DFT results

formula; symmetry; case; method; remark; result; measured
antiperovskite Lu3InN; Pm-3m; -; r2SCAN; -; volume 20.2 Å³/atom; volume = 20.39 Å³/atom (diffraction)
MgZrF6; Fm-3m; -; r2SCAN; without LO-TO splitting; highest phonon wavenumber at q = 0 (without LO–TO splitting) 656 cm-1; -
NaAgCdSe2 (sodium silver cadmium selenide); P3m1, No. 156; -; r2SCAN; -; net magnetization 0.00 Bohr magnetons per atom; -
WH2 (tungsten hydride); Fm-3m, No. 225; -; r2SCAN; -; net magnetization 0.00 Bohr magnetons per atom; -
ScPt2Si (scandium platinum silicide); Cmcm, No. 63; (110) slab; r2SCAN; -; surface energy per unit area 1.82 J m-2; -
Ba2BiCl (barium bismuth chloride); R-3m, No. 166; gap: own, wavelength: 2000, thickness: 500; r2SCAN+rVV10 with independent particles and r2SCAN+rVV10's gap, at long wavelengths; -; "static refractive index in the independent-particle approximation 2.78; IPA birefringence Δn(0) in the static limit 0.030"; -
PtHg; P4/mmm; -; anisotropic Eliashberg theory in PBEsol; -; anisotropic Eliashberg T_c 0.0 K; -
K4ZnP2 (potassium zinc phosphide); R-3m, No. 166; -; r2SCAN+rVV10; -; net magnetization 0.00 Bohr magnetons per atom; -
Sr2BiI; R-3m; -; r2SCAN; -; optical dielectric constant 6.27; -
Cs2LiScI6 (cesium lithium scandium iodide); Fm-3m, No. 225; -; HSE06; -; calculated energy band gap 3.23 eV; -
Nb4NiGe (niobium nickel germanide); P4/mcc, No. 124; -; r2SCAN; -; net magnetization 0.00 Bohr magnetons per atom; -
CsPbBr3 (cesium lead bromide); Cmcm, No. 63; -; HSE06; -; calculated minimum direct band gap 3.58 eV; -
KMgAs (potassium magnesium arsenide); P4/nmm, No. 129; -; r2SCAN; -; formation energy from the elements -0.86 eV per atom; -
fluorite-type ScH2; Fm-3m, No. 225; -; r2SCAN; -; "density ρ 2.89 g/cm3; energy relative to the most stable decomposition products -33 meV/atom; E_coh per atom 3.65 eV per atom; electronic density of states at the Fermi level N(E_F) 0.22 per eV per atom"; density = 2.851 g/cm³ (CaF2 type, 298 K)
NaZnP (sodium zinc phosphide); P4/nmm, No. 129; temperature: 300; Boltzmann equation in r2SCAN; -; average κ_L (r2SCAN, 300 K) 3.14 W m⁻¹ K⁻¹; -
NaSbS2; R-3m, No. 166; -; r2SCAN+rVV10; -; "conduction-band density of states effective mass 0.45 m_e; minimum directional electron effective mass 0.20 m_e; largest principal value of the conduction-band effective mass tensor 3.09 m_e; interband spacing to the next-higher band at the electron band edge 1.24 eV; hole density-of-states effective mass 6.36 m_e; m_h* along the lightest direction 0.80 m_e"; -